First-principles data

With r²SCAN, we obtain for NaNbB2O6 (Pna21) a volume of 12.7 Å³ per atom.
Calculations on K2BiScTe4 (P2/c) with HSE06 yield a volume of 34.9 Å³ per atom.
Calculations on IrVO4 (P21212) (NM calculation) with r2SCAN+rVV10 yield a volume of 9.8 Å³ per atom.
Calculations on Co6AlGe6 (P6/mmm) with PBE yield a volume of 13.2 Å³ per atom.
With r2SCAN+rVV10, we obtain for stannite-type CuZn2GaS4 a volume of 18.9 Å³ per atom. Experiment gives it a volume of 19.03 Å³/atom (299 K, diffraction).
With r²SCAN, we obtain for Nb2N (Pnnm) (no spin) a volume of 13.5 Å³ per atom.
Calculations on LaAcF6 (P21/m) with PBEsol yield a volume of 14.7 Å³ per atom.
With r²SCAN, we obtain for ZnVSiO4 (Imma) a volume of 9.8 Å³ per atom.
Calculations on KLi5O3 (Pmma) with PBE yield a volume of 13.2 Å³ per atom.
Calculations on Na2PdC2 (P-3m1) with r2SCAN+rVV10 yield a volume of 17.6 Å³ per atom.
Calculations on URuB4 (Cmmm) with r²SCAN yield a volume of 10.2 Å³ per atom.
With r2SCAN+rVV10, we obtain for CsMnCrTe2 (I-4m2) a volume of 30.8 Å³ per atom.
With PBEsol, we obtain for DyCrB4 (Pbam) a volume of 9.5 Å³ per atom.
With r2SCAN+rVV10, we obtain for Cs2MgPdF6 (I4/mmm) a volume of 16.6 Å³ per atom.
With PBE, we obtain for Cs6K6As2Te3 (R-3m) a volume of 50.4 Å³ per atom.
Calculations on Y4Co2Cu3 (P2/m) with r²SCAN yield a volume of 19.6 Å³ per atom.